With r2SCAN-L, we obtain for rhombohedral Hf2ZrN2 (space group R3m) a reflectance at 589 nm of 50.25 %, a refractive index at 589 nm of 2.746, an optical extinction coefficient at a wavelength of 589 nm of 2.836, a refractive index at 193 nm of 2.236 and an optical extinction coefficient at a wavelength of 193 nm of 2.009.
With SevenNet-0 (machine-learned potential), we obtain for trigonal Sr2MgTe3 (space group P-3m1) (17% unlike-species pairs, P3m1 ordering) a ΔE relative to the P-3m1 ordered structure (33% unlike pairs) of 4.755 meV atom⁻¹.
Experimentally, unstrained Ag2Mo2O7 (P-1) has a band gap of 2.63 eV (diffuse reflectance). Calculations on triclinic Ag2Mo2O7 (+2% (100) biaxial strain, out-of-plane dimension fixed) with GW (G0W0@r2SCAN) yield a computed bandgap energy of 3.87 eV.
With MACE-MPA-0 (machine-learned potential), we obtain for trigonal ordered WVS0.5Te3.5 (space group P3m1) (remark: doubtful: it includes the strain energy of another functional's geometry) an E_f of -0.26 eV per atom.
Calculations on tetragonal Hf8Ru3Pd (space group P4/mmm) with PBEsol yield a cell volume per atom of 18.2 A^3/atom.
Calculations on Be3HgSe4 (space group P-43m) with r2SCAN yield an effective mass of electrons of 0.16 mₑ.
Experimentally, ZnP2 (phase not stated) has a density of 3.51 g/cm³. Calculations on ZnP2 (space group R3m) with r2SCAN+rVV10 yield a mass density of 4.486 g/cm^3, an average nearest-neighbor distance of 2.422 Å, a lattice parameter a of 3.313 Å, a lattice parameter c of 14.87 Å and a mean distance d_avg of the 12 nearest atoms from the Zn site of 2.964 Å.
With HSE06, we obtain for tetragonal HoAs2O4Cl (space group P4/mmm) a net magnetic moment μ of 0.50 Bohr magnetons per atom.
With r2SCAN, we obtain for tetragonal Zr3NbFe2 (space group P4/mmm) a K0 of 148 GPa.
With M05, we obtain for BaSiO3 (space group P212121) (-3.6% biaxial strain in the (100) plane, other dimensions held) a computed bandgap energy of 8.07 eV.
Experiment gives Sc2O3 (Ia-3) a band gap of 5.7 eV. Calculations on rhombohedral Sc2O3 (space group R-3c) with GW (G0W0@r2SCAN) yield a computed smallest valence-to-conduction band gap at the same k-point of 6.771 eV.
In the lab, unstrained Ag3Sn (Pmmn) shows a volume of 18.49 Å³/atom (diffraction). Calculations on orthorhombic Ag3Sn (ε_biax = -2% in the (100) plane) with PBEsol yield a cell volume per atom of 17.9 A^3/atom.
With PBEsol, we obtain for monoclinic Rh2NiAg3 (space group C2/m) an electronic density of states near the Fermi level (within about 0.2 eV) of 1.335 states/eV per atom, a DOS spin polarization near EF of -19.15 % and a maximum site-projected spin moment of 0.244 Bohr magnetons.
With HSE06, we obtain for orthorhombic TaIr2Co (space group Ama2) a lowest zone-centre optic mode frequency (negative when imaginary) of 99.08 cm⁻¹.
With PBEsol, we obtain for cubic NaCaAs (space group F-43m) a strong optical absorption onset E_onset at 10 μm⁻¹ of 2.050 eV, a reflectance at 589 nm of 31.69 %, a refractive index at 589 nm of 3.481, an optical extinction coefficient at a wavelength of 589 nm of 0.550, a refractive index at 193 nm of 0.811 and an optical extinction coefficient at a wavelength of 193 nm of 1.313.
Experiment gives unstrained RhSn2 (I4/mcm) a volume of 19.25 Å³/atom (diffraction). With HSE12, we obtain for RhSn2 (space group Cmce) (-2% uniaxial strain along [100]) a cell volume per atom of 19.9 A^3/atom.
With r2SCAN, we obtain for BaGe3O4 (space group P-62c) an effective mass of electrons of 0.53 mₑ.
With GFN1-xTB (tight binding), we obtain for rhombohedral Pb4SnSe3Te2 (space group R3m) (ε_biax = -1.5% in the (11-20) plane) a ΔE vs. the undeformed cell of 6.945 meV atom⁻¹ and an average in-plane stress (σxx + σyy)/2 (tensile > 0) of -2.821 GPa.
With B3PW91, we obtain for UO2Br (space group Cmcm) (+0.8% uniaxial strain along [100]) (remark: doubtful) a computed bandgap energy of 2.55 eV.
With r2SCAN+rVV10, we obtain for triclinic C10H10O4S2 (space group P-1) a directional harmonic mean hole mass ⟨1/mh*⟩⁻¹ of 1.643 mₑ.
With HSE03+SOC, we obtain for Ag4Au5Zn (space group P2/m) an electronic density of states near the Fermi level (within about 0.2 eV) of 0.259 states/eV per atom.
With TM, we obtain for orthorhombic CrNi3 (space group Pmmm) (remark: doubtful) a cell volume per atom of 10.5 A^3/atom.
Calculations on trigonal Nb2TiTaC4 (space group P3m1) with MACE-MPA-0 (machine-learned potential) yield a lowest zone-centre optic mode frequency (negative when imaginary) of 98.29 cm⁻¹.
Calculations on MnO (space group Cm) with PBEsol+DMFT yield a largest long-lived d-shell local moment in the paramagnetic state of 4.809 Bohr magnetons and a maximum equal-time d-shell moment of 4.828 Bohr magnetons.
Calculations on cubic AlN (space group F-43m) with SCAN+rVV10 (remark: doubtful) yield a directional harmonic mean hole mass ⟨1/mh*⟩⁻¹ of 0.683 mₑ.
With rMS-RPBEl, we obtain for hexagonal CaPdP (space group P6_3/mmc) (ε_biax = +2% in the (10-10) plane) an electronic density of states near the Fermi level (within about 0.2 eV) of 0.526 states/eV per atom, a ΔE vs. the undeformed cell of 6.884 meV atom⁻¹ and an average in-plane stress (σxx + σyy)/2 (tensile > 0) of 2.579 GPa.
Calculations on tetragonal MnFe2MgN (space group P4/mmm) (ε_biax = -1% in the (001) plane) with LDA yield an electronic density of states near the Fermi level (within about 0.2 eV) of 0.906 states/eV per atom, a DOS spin polarization near EF of -17.55 % and a maximum site-projected spin moment of 1.295 Bohr magnetons.
Calculations on tetragonal Lu2IrCo (space group P4/mmm) with vdW-DF-cx yield a net magnetic moment μ of 0.09 Bohr magnetons per atom.
Calculations on rhombohedral CsRb2Au3Sb2 (space group R-3m) with PET-OMat-S (machine-learned potential) yield a Hill-averaged shear modulus GH of 5.72 GPa, a Hill-averaged Young's modulus of 15.21 GPa, a stiffness matrix element C11 of 22.06 GPa, a stiffness matrix element C12 of 7.20 GPa, a stiffness matrix element C13 of 11.75 GPa and a stiffness matrix element C33 of 33.93 GPa.
Calculations on Hf4Se5S3 (space group Pm) (Pm order with 54% unlike pairs) with optB86b-vdW yield a computed smallest valence-to-conduction band gap at the same k-point of 0.497 eV.
Calculations on rhombohedral GaBiN (space group R-3m) with r2SCAN+rVV10 yield an E_f of -0.13 eV per atom.
With LDA, we obtain for triclinic C20H14N2 (space group P-1) (at a pressure of 2 GPa) an effective mass of electrons of 2.71 mₑ.